First-principles data

LDA run on FeBr3 [R-3], at 0.5 GPa finished: max. atomic spin moment ms = 3.748 μ_B; vs expt.: FeBr3 (R-3) at ambient pressure: ordered moment 4.9 μB (single crystal, for Fe, 4.8 K, single-crystal neutron diffraction)
mBJ run on thortveitite-type In2Ge2O7 finished: me* = 0.35 mₑ
r²SCAN run on Mn-Co-Pt-Cu compound Mn3Co2PtCu2 [#42] (remark: doubtful: it relaxed to a cell whose proportions differ from the given one's by over 8%) finished: magnetization M = 0.00 μB per atom
HSEsol run on Cs2TeO3 [#150] finished: calculated Eg = 4.60 eV
rSCAN run on LiBSe2 [#122] finished: mh* (harmonic average over directions) = 0.388 mₑ, median of the energy distribution of optical transitions = 6.348 eV
PET-OMat-S (machine-learned potential) run on magnesium cobalt bismuth oxide MgCo2BiO6 [#146] (remark: without LO-TO splitting) finished: top zone-centre optical mode = 538 1/cm
PBEsol run on Sr3NiSb2O9 [P-3m1] finished: calculated Eg = 0.00 eV
rev-vdW-DF2 run on Ge2SnSe2Te2 [C2/m] finished: formation energy per atom = -0.07 eV/atom
LDA run on K5PtCuO2 [P4/mmm], on the lattice of K5PtAuO2 (remark: doubtful: the smearing may have much effect on the result) finished: calculated direct band gap = 0.262 eV
HLE17 run on SrPb2SnTe3S [#6], -1% axial strain in the [100] direction finished: me* = 0.36 mₑ
HSE06+D3 run on C16H8F6O6S2 [#2] finished: volume = 11.3 Å³ per atom; vs expt.: volume 11.34 Å³/atom (100 K, diffraction)
r²SCAN run on Sr4PBr5 [C2/m] finished: formation energy per atom = -2.28 eV/atom
PBEsol+D3(BJ) run on cadmium lead telluride Cd3PbTe4 [#215] finished: formation energy per atom = -0.16 eV/atom
PBEsol run on silver gold gallium selenide AgAuGa2Se4 [#42] finished: volume = 24.5 Å³ per atom
r²SCAN+D3(BJ) run on VSnSe3Te [#8] finished: magnetization M = 0.24 μB per atom
r²SCAN run on Mo-Ru compound MoRu3 [#25], -1% axial strain in the [010] direction finished: cell length a = 2.757 Å, lattice parameter b = 4.289 Å, length of lattice vector c = 4.729 Å, ρ = 11.86 g/cm^3, mean nearest-neighbor separation = 2.661 Å, shortest center-to-vertex distance in the Ru coordination polyhedron = 2.651 Å
HSE06+BSE run on C6H7FO3 [#1], at p = 1 GPa finished: electron–hole binding energy of the lowest direct excitonic state = 2.329 eV, n_BSE(589 nm) = 1.675
r²SCAN+D3(BJ)+SOC run on C5H7Cl2N5 [#62] finished: calculated direct band gap = 3.044 eV
HSE06 run on BaHgAsF [#129] finished: calculated Eg = 0.27 eV
vdW-DF-cx run on inverse spinel Mg2TiO4 [#74] (remark: doubtful) finished: mh* (harmonic average over directions) = 1.792 mₑ
PBEsol run on Mg-Mn-Co-Pt compound MgMnCoPt [#216] (remark: without LO-TO splitting) finished: top zone-centre optical mode = 339 1/cm
r²SCAN run on KCdCO3F [P-6m2], at 6 GPa finished: volume = 13.0 Å³ per atom; vs expt.: KCdCO3F (P-6m2) at ambient pressure: volume 14.44 Å³/atom (293 K, diffraction)
HSE06 run on Ta-Ag compound TaAg2 [#71] (remark: doubtful) finished: near-Fermi-level density of states (DOS, window half-width ≈ 0.2 eV) = 0.207 states/eV per atom
GLLB-SC run on SbH4Br [P4/nmm] finished: mh* (harmonic average over directions) = 1.116 mₑ
HSE06 run on Ag2HgSiS3Se [#8] finished: calculated Eg = 1.41 eV
rev-vdW-DF2 run on tantalum platinum selenide TaPtSe4 [#10] finished: volume = 22.6 Å³ per atom
AM05 run on W-Cu compound WCu5 [#38] finished: near-Fermi-level density of states (DOS, window half-width ≈ 0.2 eV) = 0.531 states/eV per atom
r²SCAN run on Co-Nb compound CoNb6 [#139], +1.5% strain along the [001] axis, no transverse cell relaxation finished: calculated Eg = 0.00 eV
r²SCAN run on C8H4As2 [#14] finished: calculated direct band gap = 1.228 eV
PBEsol run on lithium samarium palladium phosphide LiSmPd2P2 [#164], -1.2% axial strain in the [1-100] direction finished: volume = 15.9 Å³ per atom
PBEsol run on SrCoIn [Pnma] (remark: without LO-TO splitting) finished: top zone-centre optical mode = 162 1/cm
revTPSS run on Y2SeO6 [I-42m] finished: formation energy per atom = -2.30 eV/atom